{"compound": "VWS3Se", "space_group": "P3m1", "method": "PBE+D3(BJ)", "mass density [g cm⁻³]": 6.484, "mean NN distance [Å]": 2.397, "a [Å]": 3.182, "c [Å]": 11.97, "avg. NN distance at the V site (6 neighbors) [Å]": 2.352}
{"compound": "Pd2MnNiO4", "space_group": "C2/m", "method": "DFT (PBE)", "mass density [g cm⁻³]": 7.216, "mean NN distance [Å]": 1.961, "a [Å]": 12.25, "b [Å]": 2.910, "c [Å]": 5.096, "cell angle beta (conventional cell) [deg]": 98.40}
{"compound": "ordered NbSSe0.5Te0.5", "space_group": "P3m1, No. 156", "system": "ordered P3m1 structure with 27% unlike-atom pairs", "method": "PBE+D3(BJ)", "mass density [g cm⁻³]": 6.079, "mean NN distance [Å]": 2.549, "a [Å]": 3.404, "c [Å]": 24.86}
{"compound": "TiO2-II", "space_group": "Pbcn", "method": "r2SCAN meta-GGA", "mass density [g cm⁻³]": 4.307, "mean NN distance [Å]": 1.881, "a [Å]": 4.549, "b [Å]": 5.515, "c [Å]": 4.910, "avg. NN distance at the Ti site (7 neighbors) [Å]": 2.136, "observed": "density 4.33 g/cm³ (columbite TiO2-II), a = 4.531, b = 5.501, c = 4.906 Å (powder, on the paper's own axes)"}
{"compound": "AgAs3", "space_group": "Pm-3m, No. 221", "method": "DFT (PBE)", "mass density [g cm⁻³]": 7.097, "mean NN distance [Å]": 3.019, "a [Å]": 4.269, "avg. NN distance at the As site (12 neighbors) [Å]": 3.019}
{"compound": "ordered HgSe0.25Te0.375S0.375", "space_group": "Pm, No. 6", "method": "DFT (PBE)", "mass density [g cm⁻³]": 7.379, "mean NN distance [Å]": 2.684, "a [Å]": 7.732, "b [Å]": 4.470, "c [Å]": 14.83, "cell angle beta (conventional cell) [deg]": 100.2}
{"compound": "rutile GeO2", "method": "DFT (PBE)", "mass density [g cm⁻³]": 5.940, "mean NN distance [Å]": 1.899, "a [Å]": 4.487, "c [Å]": 2.905, "avg. NN distance at the Ge site (6 neighbors) [Å]": 1.916, "observed": "density 6.239 g/cm³ (tetragonal, 298 K), a = 4.4, c = 2.9 Å (tetragonal)"}
{"compound": "SrCuOF", "space_group": "P4/nmm", "method": "DFT (PBE)", "mass density [g cm⁻³]": 5.521, "mean NN distance [Å]": 2.342, "a [Å]": 3.665, "c [Å]": 8.335, "avg. NN distance at the Sr site (4 neighbors) [Å]": 2.420}
{"compound": "NbRe3S5Se3", "space_group": "P3m1, No. 156", "method": "r2SCAN+D3(BJ)", "mass density [g cm⁻³]": 7.518, "mean NN distance [Å]": 2.446, "a [Å]": 3.327, "c [Å]": 24.16, "avg. NN distance at the Re site (6 neighbors) [Å]": 2.430}
{"compound": "HfGeSiTe6", "space_group": "P2, No. 3", "method": "DFT (PBE)", "mass density [g cm⁻³]": 3.922, "mean NN distance [Å]": 2.603, "a [Å]": 7.540, "b [Å]": 8.498, "c [Å]": 7.800, "cell angle beta (conventional cell) [deg]": 117.7}
{"compound": "Pb3Sn2Si3", "space_group": "Pm, No. 6", "method": "r2SCAN meta-GGA", "mass density [g cm⁻³]": 6.366, "mean NN distance [Å]": 2.599, "a [Å]": 7.377, "b [Å]": 4.238, "c [Å]": 7.871, "cell angle beta (conventional cell) [deg]": 90.11}
{"compound": "Sc2YBN4", "space_group": "I4/mmm, No. 139", "method": "r2SCAN meta-GGA", "mass density [g cm⁻³]": 4.408, "mean NN distance [Å]": 1.873, "a [Å]": 4.804, "c [Å]": 8.020, "avg. NN distance at the B site (6 neighbors) [Å]": 2.108}
{"compound": "MgCo3O4", "space_group": "P3m1", "method": "DFT (PBEsol)", "mass density [g cm⁻³]": 4.898, "mean NN distance [Å]": 1.929, "a [Å]": 3.176, "c [Å]": 10.29, "avg. NN distance at the Co site (4 neighbors) [Å]": 1.938}
{"compound": "InGa2Al3P6", "space_group": "P31m", "method": "r2SCAN meta-GGA", "mass density [g cm⁻³]": 3.396, "mean NN distance [Å]": 2.379, "a [Å]": 6.768, "c [Å]": 6.422, "avg. NN distance at the P site (4 neighbors) [Å]": 2.400}
{"compound": "Al5GaSb6", "space_group": "Pm, No. 6", "method": "DFT (PBEsol)", "mass density [g cm⁻³]": 4.429, "mean NN distance [Å]": 2.663, "a [Å]": 7.539, "b [Å]": 4.361, "c [Å]": 10.66, "cell angle beta (conventional cell) [deg]": 90.06}
{"compound": "WTeO6", "space_group": "P4/mbm, No. 127", "method": "DFT (PBEsol)", "mass density [g cm⁻³]": 6.439, "mean NN distance [Å]": 1.906, "a [Å]": 5.258, "c [Å]": 7.601, "avg. NN distance at the Te site (5 neighbors) [Å]": 1.919}
{"compound": "LiMgPO4", "space_group": "Pnma", "method": "DFT (PBEsol)", "mass density [g cm⁻³]": 2.998, "mean NN distance [Å]": 1.696, "a [Å]": 10.13, "b [Å]": 5.891, "c [Å]": 4.683, "avg. NN distance at the Mg site (6 neighbors) [Å]": 2.098, "observed": "a = 10.147, b = 5.909, c = 4.692 Å (diffraction, on the paper's own axes)"}
{"compound": "La2ZnSnO6", "space_group": "R-3", "method": "DFT (PBEsol)", "mass density [g cm⁻³]": 7.169, "mean NN distance [Å]": 2.120, "a [Å]": 5.737, "c [Å]": 13.60, "avg. NN distance at the Sn site (6 neighbors) [Å]": 2.058}
{"compound": "Ga4S3Te3", "space_group": "Cm", "method": "PBE+D3(BJ)", "mass density [g cm⁻³]": 5.156, "mean NN distance [Å]": 2.413, "a [Å]": 19.00, "b [Å]": 3.883, "c [Å]": 6.625, "cell angle beta (conventional cell) [deg]": 92.93}
{"compound": "ZrAlC2", "space_group": "P4/mmm", "method": "DFT (PBEsol)", "mass density [g cm⁻³]": 5.135, "mean NN distance [Å]": 2.214, "a [Å]": 3.223, "c [Å]": 4.428, "avg. NN distance at the Zr site (6 neighbors) [Å]": 2.257}
{"compound": "As5SbSe2Te7", "space_group": "P3m1, No. 156", "method": "r2SCAN+D3(BJ)", "mass density [g cm⁻³]": 6.223, "mean NN distance [Å]": 2.836, "a [Å]": 4.026, "c [Å]": 29.42, "avg. NN distance at the As site (6 neighbors) [Å]": 2.854}
{"compound": "WTaS2Se2", "space_group": "P-6m2, No. 187", "method": "PBE+D3(BJ)", "mass density [g cm⁻³]": 8.409, "mean NN distance [Å]": 2.502, "a [Å]": 3.283, "c [Å]": 12.41, "avg. NN distance at the W site (6 neighbors) [Å]": 2.436}
{"compound": "ordered MgCdSi0.5Ge0.5O4", "space_group": "Imm2, No. 44", "method": "DFT (PBEsol)", "mass density [g cm⁻³]": 5.393, "mean NN distance [Å]": 1.852, "a [Å]": 5.902, "b [Å]": 6.158, "c [Å]": 8.507, "avg. NN distance at the Cd site (6 neighbors) [Å]": 2.258}
{"compound": "NbTi3C4", "space_group": "P-43m, No. 215", "system": "-2% uniaxial deformation along [110]", "method": "DFT-LDA", "mass density [g cm⁻³]": 4.646, "mean NN distance [Å]": 2.016, "shortest Ti nearest-neighbour distance [Å]": 2.013, "maximum distance from Ti to its first-shell neighbors [Å]": 2.021, "average Poisson strain [%]": 0.714}
{"compound": "cubic Y2O3", "system": "biaxially strained by -2% in the (001) plane", "method": "DFT (PBEsol)", "mass density [g cm⁻³]": 5.223, "mean NN distance [Å]": 2.222, "shortest Y nearest-neighbour distance [Å]": 2.215, "maximum distance from Y to its first-shell neighbors [Å]": 2.316, "ε_⊥ (normal to the (001) plane) [%]": 2.008, "observed": "unstrained Y2O3 (cubic, Ia-3): density 5 g/cm³"}
{"compound": "Os2HoGe2", "space_group": "I4/mmm, No. 139", "method": "DFT (PBEsol)", "mass density [g cm⁻³]": 13.13, "mean NN distance [Å]": 2.591, "a [Å]": 4.184, "c [Å]": 9.981, "avg. NN distance at the Ge site (5 neighbors) [Å]": 2.448}
{"compound": "RbCs2Ge3I9", "space_group": "P-3m1, No. 164", "method": "DFT (PBE)", "mass density [g cm⁻³]": 4.417, "mean NN distance [Å]": 3.239, "a [Å]": 8.467, "c [Å]": 10.36, "avg. NN distance at the Ge site (6 neighbors) [Å]": 2.993}
{"compound": "Sn2CGe", "space_group": "P3m1", "method": "DFT (PBEsol)", "mass density [g cm⁻³]": 6.150, "mean NN distance [Å]": 2.319, "a [Å]": 3.890, "c [Å]": 6.634, "mean first-shell distance ⟨R⟩ for the Sn site [Å]": 2.295}
{"compound": "Zn3Mg3TeS2Se3", "space_group": "P31m, No. 157", "method": "DFT (PBE)", "mass density [g cm⁻³]": 3.864, "mean NN distance [Å]": 2.463, "a [Å]": 7.163, "c [Å]": 6.747, "avg. NN distance at the Mg site (4 neighbors) [Å]": 2.565}
{"compound": "PdCo", "space_group": "Pm-3m, No. 221", "method": "DFT (PBE)", "mass density [g cm⁻³]": 10.17, "mean NN distance [Å]": 2.598, "a [Å]": 3.000, "avg. NN distance at the Pd site (8 neighbors) [Å]": 2.598}
{"compound": "YInTeSe", "space_group": "Ima2, No. 46", "method": "r2SCAN meta-GGA", "mass density [g cm⁻³]": 5.631, "mean NN distance [Å]": 2.951, "a [Å]": 7.670, "b [Å]": 8.172, "c [Å]": 7.722, "avg. NN distance at the Y site (4 neighbors) [Å]": 2.914}
{"compound": "ordered Li0.25Na1.75O", "space_group": "C2/m, No. 12", "method": "DFT (PBEsol)", "mass density [g cm⁻³]": 2.113, "mean NN distance [Å]": 2.148, "a [Å]": 5.733, "b [Å]": 5.766, "c [Å]": 11.05, "cell angle beta (conventional cell) [deg]": 94.22}